Simulation summary

| Formula | Space group | Case | Functional | Atomic volume [Å³ per atom] | observed |
|---|---|---|---|---|---|
| LaAu2Si2 | Fmmm | - | DFT (r2SCAN) | 19.6 | LaAu2Si2 (I4/mmm): volume = 19.15 Å³/atom (diffraction) |
| PbSe2 (lead selenide) | I4/mcm | - | DFT (r2SCAN) | 27.3 | - |
| Cs2AgCl7 (cesium silver chloride) | I4/mmm | +0.8% axial strain in the [001] direction | DFT (LDA) | 27.3 | - |
| VNbWC3 (vanadium niobium tungsten carbide) | I4mm | - | PET-MAD-S 1.6 (machine-learned potential) | 10.3 | - |
| Sr3PbSe4 | Pmmm | - | DFT (PBEsol) | 29.5 | - |
| SbSI | P3m1 | - | PBEsol+D3(BJ) | 28.0 | SbSI (Pnma): volume = 29.49 Å³/atom (diffraction) |
| WS2 (tungsten sulfide) | R-3m | - | rVV10 | 18.6 | WS2 (R3m): volume = 17.74 Å³/atom (diffraction) |
| InGaS3 (indium gallium sulfide) | Cmc21 | -2% axial strain in the [100] direction | r2SCAN+D3(BJ)-ATM | 22.2 | - |